DFT results

Ag3PO4 (space group C2/c), +2% biaxial strain in the (010) plane | PET-OMat-S (machine-learned potential) | volume per atom 14.7 Å³/atom; vs observed: unstrained Ag3PO4 (P-43n): volume = 13.68 Å³/atom (diffraction)
wurtzite BeTe (space group P63mc) | GFN1-xTB (tight binding) | Voigt–Reuss–Hill shear modulus 59.07 GPa | polycrystalline Young's modulus (Hill) 144.9 GPa | stiffness matrix element C11 172.7 GPa | stiffness matrix element C12 53.37 GPa | stiffness matrix element C13 35.18 GPa | stiffness matrix element C33 201.5 GPa
Ta3NbS10 (space group Pmm2) | GGA-PBE | formation energy -0.60 eV per atom
vacancy-ordered double perovskite Cs2TeCl6 | GGA-PBE | computed band gap E_g 2.58 eV; vs observed: optical gap = 2.51 eV (powder, optical absorption edge)